{"compound": "In3VF6", "space_group": "P1", "method": "r2SCAN+U", "remark": "the magnetic order is undecided", "highest magnetic moment on any atom [μB]": 1.52, "magnetization [T]": 0.13, "E(lowest non-FM order) − E(FM) [meV per magnetic atom]": 0.0}
{"compound": "FeGeP2", "space_group": "No. 122", "method": "DFT (r2SCAN)", "density ρ [g/cm^3]": 4.11, "E_compound − E_competing phases [meV/atom]": 251, "cohesive energy per atom [eV/atom]": 3.90, "electronic density of states at the Fermi level N(E_F) [per eV per atom]": 0.14}
{"compound": "Ti3Pt4Sb4", "space_group": "R3m", "method": "DFT (r2SCAN)", "V/N [A^3/atom]": 21.5}
{"compound": "Mg2FeMoO6", "space_group": "No. 146", "method": "r2SCAN+U", "V/N [A^3/atom]": 10.7}
{"compound": "LiGaO2 (lithium gallate)", "space_group": "No. 122", "method": "DFT-PBEsol", "direction-averaged CLTE (PBEsol, full QHA, T = 300 K) [10⁻⁶/K]": 10.1, "PBEsol percentage of the other modes' thermal expansion cancelled at 300 K by phonons that stiffen on expansion [%]": 6, "lab value": "LiGaO2 (Pna21): linear thermal expansion coefficient = 10.1 10⁻⁶/K (along a, 293 to 1423 K, high-temperature X-ray powder diffraction)"}
{"compound": "KSiBO4", "space_group": "No. 173", "method": "DD-r2SCANH", "offset of the lowest direct gap above the band gap computed with DD-r²SCANH [eV]": 0.08}
{"compound": "Rb4OBr2", "space_group": "No. 139", "method": "DFT (r2SCAN)", "magnetic moment [μ_B/atom]": 0.00}
{"compound": "ZrRu2Be", "space_group": "No. 225", "method": "DFT (r2SCAN)", "V/N [A^3/atom]": 14.2}
{"compound": "Hf3Nb2Ge3", "space_group": "P63/mcm", "method": "DFT (r2SCAN)", "formation energy from the elements [eV/atom]": -0.73}
{"compound": "CsYHgSe3", "space_group": "No. 63", "method": "DFT (r2SCAN)", "formation energy from the elements [eV/atom]": -1.46}
{"compound": "EuHF", "space_group": "No. 62", "method": "DFT (r2SCAN)", "magnetic moment [μ_B/atom]": 2.33}
{"compound": "CuPt3O6", "space_group": "No. 65", "method": "HSE06+D3", "theoretical bandgap [eV]": 0.20}
{"compound": "Li3Sc3C2Cl4", "space_group": "No. 164", "method": "DFT (r2SCAN)", "incompressibility [GPa]": 69}
{"compound": "IrP3H6", "space_group": "R32", "method": "hybrid DFT (HSE06)", "theoretical E_g^dir [eV]": 3.89}
{"compound": "K2Mo3S13", "space_group": "No. 8", "method": "DFT (r2SCAN)", "V/N [A^3/atom]": 26.2}
{"compound": "LiMnGe", "space_group": "No. 194", "method": "DFT (r2SCAN)", "highest magnetic moment on any atom [μB]": 3.87, "magnetization [T]": 0.99, "absolute value of the spin polarization at E_F [%]": 24, "E(lowest non-FM order) − E(FM) [meV per magnetic atom]": 62}
{"compound": "Co2O(SO4)", "space_group": "I41/amd", "method": "r2SCAN+U+rVV10", "highest magnetic moment on any atom [μB]": 2.58, "magnetization [T]": 0.00, "E(lowest non-FM order) − E(FM) [meV per magnetic atom]": -21}
{"compound": "B3O4Cl", "space_group": "No. 5", "method": "r2SCAN+rVV10", "modulus of rigidity (G) [GPa]": 19, "E-modulus [GPa]": 46}
{"compound": "NaAsSe2", "space_group": "No. 9", "method": "hybrid DFT (HSE06)", "theoretical E_g^dir [eV]": 1.78, "lab value": "NaAsSe2 (gamma, monoclinic Pc): band gap = 1.87 eV (powder, 300 K, diffuse reflectance)"}
{"compound": "LiTl2AlF6", "space_group": "No. 225", "method": "r2SCAN+rVV10", "density ρ [g/cm^3]": 7.01, "E_compound − E_competing phases [meV/atom]": 19, "cohesive energy per atom [eV/atom]": 4.54}
{"compound": "RbTeBr5", "space_group": "No. 5", "method": "r2SCAN+rVV10", "formation energy from the elements [eV/atom]": -0.84}
{"compound": "Lu3OsC4", "space_group": "Immm", "method": "DFT (r2SCAN)", "magnetic moment [μ_B/atom]": 0.00}
{"compound": "BaHgCdBi2", "space_group": "No. 62", "method": "DFT (r2SCAN)", "density ρ [g/cm^3]": 8.58, "E_compound − E_competing phases [meV/atom]": 34, "cohesive energy per atom [eV/atom]": 2.12, "electronic density of states at the Fermi level N(E_F) [per eV per atom]": 0.025}
{"compound": "NaFe2OF5", "space_group": "No. 44", "method": "PBE+U", "energy gain of the most stable altermagnetic configuration over the lowest non-altermagnetic one [meV per magnetic atom]": 46.9, "mean altermagnetic band splitting [eV]": 0.081, "largest altermagnetic splitting between spin-up and spin-down bands [eV]": 0.38}
{"compound": "BaSi3P4S", "space_group": "No. 24", "method": "r2SCAN+rVV10", "V/N [A^3/atom]": 21.3}
{"compound": "Na2AuBi", "space_group": "Cmcm", "method": "DFT-PBE", "V/N [A^3/atom]": 27.6}
{"compound": "LaVSb3", "space_group": "Pbcm", "method": "DFT (r2SCAN)", "magnetic moment [μ_B/atom]": 0.00}
{"compound": "AsTe", "space_group": "No. 11", "method": "vdW-DF-cx", "density ρ [g/cm^3]": 6.36, "E_compound − E_competing phases [meV/atom]": 34, "electronic density of states at the Fermi level N(E_F) [per eV per atom]": 0.33}
{"compound": "La2I2Br", "space_group": "No. 12", "method": "r2SCAN+D4", "density ρ [g/cm^3]": 5.29, "E_compound − E_competing phases [meV/atom]": 59}
{"compound": "Y2O2Se", "space_group": "P-3m1", "method": "r2SCANh", "theoretical bandgap [eV]": 3.17}
{"compound": "K2NaInP2", "space_group": "No. 72", "method": "r2SCAN+rVV10", "density ρ [g/cm^3]": 2.86, "E_compound − E_competing phases [meV/atom]": -54, "cohesive energy per atom [eV/atom]": 2.70, "lab value": "K2NaInP2 (phase not stated): density = 2.813 g/cm³ (orthorhombic, X-ray density)"}
{"compound": "MnThSe3", "space_group": "No. 63", "method": "hybrid DFT (HSE06)", "theoretical E_g^dir [eV]": 1.71}